Simulation summary

| compound | space group | system | method | remark | result | expt. |
|---|---|---|---|---|---|---|
| tetragonal Al2Mn | No. 123 | - | rev-vdW-DF2 | doubtful: the cell isn't fully relaxed | net magnetic moment 0.35 μB per atom | - |
| cubic NbOsSb | No. 216 | - | DFT-PBEsol | - | Poisson's ratio (Hill average) 0.331; longitudinal speed of sound in a polycrystal 5.100 km/s; transverse speed of sound in a polycrystal 2.564 km/s; elastic Debye temperature 317.8 K | - |
| trigonal AlO4Sb | No. 152 | - | DFT-HSE06 | doubtful: it includes the strain energy of another functional's geometry | formation energy -1.94 eV per atom | - |
| rock-salt OZn | No. 225 | under uniaxial strain of +1.5% in the [001] direction | PET-MAD-S 1.6 (machine-learned potential) | - | volume 9.7 Å³ per atom | unstrained OZn (P63mc): volume = 11.90 Å³/atom (293 K, diffraction) |